First-principles data

* Al2NP (space group R3m), -0.5% uniaxial strain along [11-20]: PBE+D3(BJ) E$_{strain}$ 0.133 meV atom⁻¹, applied uniaxial stress (σ > 0 for tension) -0.613 GPa
* As$_2$P$_5$Br$_3$ (space group Cm, No. 8): PBE+D3(BJ) enthalpy of formation -0.08 eV per atom
* L10 PdMn (space group P4/mmm): DFT-PBE (remark: not the ground state) mean atomic volume 15.2 A^3/atom [experiment: volume 14.84 Å³/atom (diffraction)]
* TiVO$_4$ (space group P2$_1$/c, No. 14), biaxially strained by -1.5% in the (001) plane: DFT-r2SCAN mean atomic volume 9.9 A^3/atom
* Fe$_2$PtPd (space group Pmmm, No. 47): DFT-PBE mean atomic volume 13.9 A^3/atom
* Ga2AlPAs2 (space group P3m1), +2.4% uniaxial strain along [0001], other dimensions held: DFT-PBE average nearest-neighbour interatomic distance 2.452 Å, shortest As–neighbor distance in the first coordination shell 2.473 Å, longest As–neighbour distance in the first coordination sphere 2.526 Å
* gallium(III) antimonide, two-dimensional crystal, in the unit cell of AlSb: LDA+SOC (remark: doubtful) E$_{vac}$ − E$_F$ 4.29 eV
* PdCuAuSn (space group Pmm2, No. 25), biaxially strained by -1.2% in the (100) plane: DFT-PBEsol mean atomic volume 15.9 A^3/atom
* MnCoPtNi (space group Pmmm, No. 47): DFT-PBE enthalpy of formation -0.15 eV per atom
* PbIn (space group R$\bar{3}$m, No. 166), in the unit cell of HgIn: DFT-PBEsol near-Fermi-level density of states (DOS, window half-width ≈ 0.2 eV) 0.502 states/eV per atom, average Fermi velocity 12.48 10⁵ m/s, ħω_p (directional average) 10.44 eV, basal-plane Drude plasma energy ħω_p 10.25 eV, ħω_p,c 10.81 eV, directionally averaged resistivity–mean free path product 6.788 10⁻¹⁶ Ω m²
* Ag$_5$CuSn$_2$ (space group Pmm2, No. 25), biaxially strained by -1% in the (010) plane: DFT-r2SCAN near-Fermi-level density of states (DOS, window half-width ≈ 0.2 eV) 0.267 states/eV per atom
* ordered Mg$_{0.75}$Cd$_{0.25}$S (space group P$\bar{4}$3m, No. 215), ε$_{biax}$ = -4.5% in the (111) plane, all other strains zero: DFT (LDA) directionally averaged hole effective mass (harmonic mean) 0.583 m_e
* WNb (space group Cmmm): DFT-r2SCAN incompressibility 251 GPa
* Fe$_2$IrPt$_3$Ni$_2$ (space group Pmmm, No. 47): PET-OMat-S (machine-learned potential) (remark: without LO-TO splitting) highest optical phonon frequency at Γ 252 cm⁻¹
* ordered Hg$_{0.5}$Zn$_{0.5}$S (space group P3m1, No. 156): Stillinger-Weber (force field) (remark: without LO-TO splitting) highest optical phonon frequency at Γ 449 cm⁻¹
* ThGeO4 (space group I41/amd), -2% uniaxial strain along [100]: DFT-PBEsol lowest zone-center optical phonon frequency (negative if imaginary) 85.69 cm⁻¹, average high-frequency dielectric constant 4.050, polarization-averaged long-wavelength refractive index 2.013 [experiment: unstrained ThGeO4 (I41/amd): refractive index 1.954 (at 589 nm, along c, polarizing microscope)]
* MgCu$_2$S$_2$ (space group P$\bar{4}$m2, No. 115): PET-OMAD-S (machine-learned potential) enthalpy of formation -0.59 eV per atom
* Ge3Si3N8 (space group Pm): DFT-PBE directionally averaged hole effective mass (harmonic mean) 1.228 m_e
* L12 Pd$_3$Fe, ε$_{biax}$ = +2.4% in the (001) plane, all other strains zero: DFT-PBE computed E$_g$ 0.00 eV [experiment: unstrained Pd3Fe (Pm-3m): band gap 0 eV (a metal, no gap)]
* δ3-molybdenum mononitride, under uniaxial strain of +2.25% in the [0001] direction, other dimensions fixed: DFT (LDA) near-Fermi-level density of states (DOS, window half-width ≈ 0.4 eV) 0.434 states/eV per atom
* germanium(IV) selenide, two-dimensional crystal, +0.8% equibiaxial in-plane strain: DFT-PBE E$_{strain}$ 0.347 meV atom⁻¹, average in-plane stress (tensile positive) 0.564 N/m
* Al$_3$B$_5$N$_8$ (space group Imm2, No. 44), at a pressure of 4.5 GPa: rev-vdW-DF2 longest N–neighbour distance in the first coordination sphere 1.625 Å, relative change in volume ΔV/V$_0$ -8.932 %
* indium(II) telluride, two-dimensional crystal: DFT-PBEsol electron affinity (EA) 3.97 eV
* Al$_8$NAs$_4$Sb$_3$ (space group P3m1, No. 156), at a pressure of 1 GPa: PET-OMat-S (machine-learned potential) mean atomic volume 23.8 A^3/atom
* In$_2$AlN$_3$ (space group Cmc2$_1$, No. 36), at a pressure of 5 GPa: DFT-PBE cell parameter a 3.364 Å, b-axis lattice constant 17.73 Å, lattice constant c 5.452 Å, crystal density 6.102 g/cm^3, average nearest-neighbour interatomic distance 2.018 Å, shortest In–neighbor distance in the first coordination shell 2.121 Å
* PdSnSb$_2$ (space group R3m, No. 160): DFT (LDA) enthalpy of formation 0.06 eV per atom
* ordered In$_{0.5}$Al$_{0.5}$P (space group P$\bar{4}$m2, No. 115): HSEsol computed E$_g$ 2.20 eV [experiment: In0.5Al0.5P (alloy, F-43m): smallest direct gap 2.61 eV (film, 6e+17 carriers per cm³, p-type cladding layer in laser structure, photoreflectance)]
* NaLiNb$_2$O$_6$ (space group R3, No. 146), biaxially strained by -1% in the (11$\bar{2}$0) plane: PET-OMat-S (machine-learned potential) E$_{strain}$ 1.433 meV atom⁻¹, mean in-plane stress σ$_∥$ (positive = tensile) -1.934 GPa
* MnFePdNi (space group Pmm2, No. 25): RPBE mean atomic volume 13.6 A^3/atom
* La$_2$FeAlO$_6$ (space group R$\bar{3}$, No. 148), under uniaxial strain of -1.2% in the [1$\bar{1}$00] direction: PET-OMat-S (machine-learned potential) mean atomic volume 11.5 A^3/atom
* CsCl-type rubidium iodide, ε$_{biax}$ = +2% in the (001) plane, all other strains zero: DFT-PBE (remark: without LO-TO splitting) highest optical phonon frequency at Γ 41 cm⁻¹ [experiment: RbI (Fm-3m): highest zone-centre phonon 76 cm⁻¹ (film, far-infrared transmission)]
* Mg$_2$Sn$_2$SiO$_8$ (space group C2/m, No. 12): MACE-MPA-0 (machine-learned potential) mean atomic volume 11.8 A^3/atom